Lattice constant c: calculated and measured

### Sc2TiRh5B2 (P4/mbm)
| source | value | notes |
|---|---|---|
| r2SCAN | 3.117 Å | calculated |
| expt. | 3.089 Å | 298 K |

### rhombohedral graphite (C) (R-3m)
| source | value | notes |
|---|---|---|
| rev-vdW-DF2 | 9.944 Å | calculated |
| r²SCAN+rVV10 | 10.03 Å | calculated |
| rVV10 | 10.12 Å | calculated |
| expt. | 10.06 Å | graphite, rhombohedral |
| expt. | 10.061 Å | rhombohedral graphite, hexagonal axes, X-ray diffraction |

### KBO2 (R-3c)
| source | value | notes |
|---|---|---|
| LDA | 6.956 Å | calculated |
| PBEsol | 7.263 Å | calculated |
| PBE0 | 7.434 Å | calculated |
| PBE | 7.537 Å | calculated |
| r2SCAN | 7.241 Å | calculated |
| expt. | 7.33 Å | - |
| expt. | 7.35 Å | - |

### KCuSe (P63/mmc)
| source | value | notes |
|---|---|---|
| HSE06 | 9.694 Å | calculated |
| r2SCAN | 9.654 Å | calculated |
| expt. | 9.54 Å | - |

### Na4HgP2 (R-3m)
| source | value | notes |
|---|---|---|
| r2SCAN | 25.53 Å | calculated |
| PBEsol | 25.39 Å | calculated |
| expt. | 25.447 Å | single crystal, single-crystal X-ray diffraction |

### La2O2Te (I4/mmm)
| source | value | notes |
|---|---|---|
| r²SCAN+rVV10 | 13.06 Å | calculated |
| HSE06 | 13.15 Å | calculated |
| PBEsol | 12.96 Å | calculated |
| rev-vdW-DF2 | 13.02 Å | calculated |
| PBE0 | 13.14 Å | calculated |
| expt. | 13.096 Å | X-ray diffraction |
| expt. | 13.1 Å | tetragonal |
| expt. | 13.085 Å | powder X-ray diffraction |
| expt. | 13.08 Å | diffraction |

### N-melilite Gd2Si3N4O3
| source | value | notes |
|---|---|---|
| PBE+U | 5.001 Å | calculated |
| expt. | 4.98 Å | - |

### CsMo3Se3 (P63/m)
| source | value | notes |
|---|---|---|
| PBEsol | 4.471 Å | calculated |
| expt. | 4.484 Å | - |
| expt. | 4.5 Å | Tl2Mo6Se6 type, single crystal, X-ray diffraction |
| expt. | 4.48 Å | - |